Calculated properties

- AuBi in #123: r²SCAN+rVV10 V/N 23.2 Å³ per atom
- GdScO3 in P3m1: SevenNet-l3i5 (machine-learned potential) V/N 13.0 Å³ per atom; vs lab value: GdScO3 (Pnma): volume = 12.47 Å³/atom (diffraction)
- Sn4Ge3 in #12, biaxial ε∥ = +1.2%, (010) plane: PBE V/N 25.6 Å³ per atom
- TaHfN2 in P4/mmm: PET-OMat-S (machine-learned potential) V/N 11.2 Å³ per atom
- Ruddlesden–Popper Sr3V2O7: SevenNet-l3i5 (machine-learned potential) V/N 13.2 Å³ per atom
- beta-copper(I) tetraiodomercurate(II), biaxial ε∥ = -1.2%, (100) plane: GFN1-xTB (tight binding) V/N 33.1 Å³ per atom; vs lab value: unstrained Cu2HgI4 (I-42m): volume = 32.45 Å³/atom (diffraction)
- Al2NP in #156: r2SCAN V/N 14.9 Å³ per atom
- K2TaCl6 in Fm-3m: PET-OMat-S (machine-learned potential) V/N 28.8 Å³ per atom; vs lab value: volume = 27.72 Å³/atom (293 K, diffraction)
- B2 TiRu: r2SCAN V/N 14.5 Å³ per atom; vs lab value: volume = 14.42 Å³/atom (diffraction)
- Li3Ga in #225, -0.5% [111] uniaxial strain: PBE V/N 16.2 Å³ per atom
- chalcopyrite silver gallium selenide in #122, +0.8% [100] uniaxial strain: PET-OMat-S (machine-learned potential) V/N 25.8 Å³ per atom; vs lab value: unstrained AgGaSe2 (I-42d): volume = 24.42 Å³/atom (diffraction)
- CsRbBr2 in #164: PBE V/N 46.7 Å³ per atom
- rutile titanium dioxide in #136: PBEsol V/N 10.4 Å³ per atom; vs lab value: volume = 10.41 Å³/atom (diffraction)
- CsCl-type AlRu: PBEsol V/N 13.2 Å³ per atom; vs lab value: volume = 13.39 Å³/atom (diffraction)
- Co3Ni2Si10 in #12, +1% [001] uniaxial strain: PET-OMat-S (machine-learned potential) V/N 13.0 Å³ per atom
- Pt4SiGe3 in #6, biaxial ε∥ = +2%, (001) plane: PET-MAD-S 1.6 (machine-learned potential) V/N 16.4 Å³ per atom
- Ga3AlN4 in #215, biaxial ε∥ = +3%, (110) plane: GFN1-xTB (tight binding) V/N 13.3 Å³ per atom
- Fe3Cu in #65: PET-OMat-S (machine-learned potential) V/N 11.7 Å³ per atom
- HfTi5N6 in P2/m, -1.2% biaxial strain in the (001) plane: PBEsol V/N 9.5 Å³ per atom
- Ru5CuAl6 in #65, -3.6% [001] uniaxial strain: PBEsol V/N 13.0 Å³ per atom
- Al4PAs3 in Pmm2: PBE V/N 22.9 Å³ per atom
- ZrMoN2 in #166: PBEsol V/N 10.9 Å³ per atom
- Sr2CaSn3O9 in #123, under 4.5 GPa: PBEsol V/N 12.9 Å³ per atom
- CoPtPdNi in #65, +0.5% [001] uniaxial strain: SevenNet-l3i5 (machine-learned potential) V/N 13.5 Å³ per atom